## Mo2NiPt (P2/m, No. 10), 2 + 2 superlattice
PBEsol results
volume per atom: 13.9 Å³ per atom

## Pt4CoNi (P4/nmm, No. 129)
PBEsol results
lattice parameter a: 2.705 angstrom
c-axis length: 22.35 angstrom
density: 18.24 g/cm3
average distance from each atom to its closest neighbor: 2.596 angstrom
mean Pt–neighbor distance (12 nearest neighbors): 2.708 angstrom

## Ti2Fe2Ir2AlGa (P-4m2, No. 115), 1 + 1 superlattice
PET-OMat-S (machine-learned potential) results
volume per atom: 13.4 Å³ per atom

## CsNaZn2P2 (P4mm, No. 99)
rSCAN results
remark: doubtful: it includes the strain energy of another functional's geometry
ΔHf: -0.47 eV atom⁻¹

## TaWS4 (R3m, No. 160), 2 + 2 superlattice
HSE06+D3(BJ) results
electronic density of states near the Fermi level (within about 0.4 eV): 0.267 states/eV per atom

## LaYZn2As2O2 (P4mm, No. 99), 1 + 1 superlattice
PBEsol results
ΔHf: -1.89 eV atom⁻¹

## SnSi2Ge2C (Pc, No. 7), 2 + 2 superlattice
PBEsol results
volume per atom: 19.0 Å³ per atom

## indium oxide (In2O3) (P-3m1, No. 164)
r²SCAN results
ΔHf: -1.71 eV atom⁻¹
measured: In2O3 (bixbyite, Ia-3): formation enthalpy = -926 kJ/mol

## Y3HfO (Pm-3m)
BEEF-vdW results
electronic density of states near the Fermi level (within about 0.4 eV): 1.084 states/eV per atom

## Sc6Ru4FeCo (Pmma, No. 51), 2 + 2 superlattice
r²SCAN results
remark: doubtful
ΔHf: -0.45 eV atom⁻¹

## zirconium titanate (ZrTiO4) (Pmn2_1, No. 31), 2 + 2 superlattice
DD-r2SCANH results
calculated E_gap: 4.76 eV
measured: ZrTiO4 (alloy, Pbcn): band gap = 3.65 eV (diffuse reflectance at room temperature)

## Nb10CuAg (Cmmm, No. 65), 1 + 1 superlattice
r²SCAN results
calculated E_gap: 0.00 eV

## Pd6AlIn (R-3m, No. 166), 2 + 2 superlattice
OFR2 results
ΔHf: -0.51 eV atom⁻¹

## Hf2Zr2FeCoNi2 (Amm2, No. 38), 2 + 2 superlattice
HSE06 results
electronic density of states near the Fermi level (within about 0.4 eV): 0.593 states/eV per atom

## PbAt2, two-dimensional crystal, two layers, turned 180°, At over Pb
HISS+SOC results
calculated E_gap: 1.15 eV

## LaCuZn2Ge (Imm2)
PET-OMat-S (machine-learned potential) results
ΔHf: -0.45 eV atom⁻¹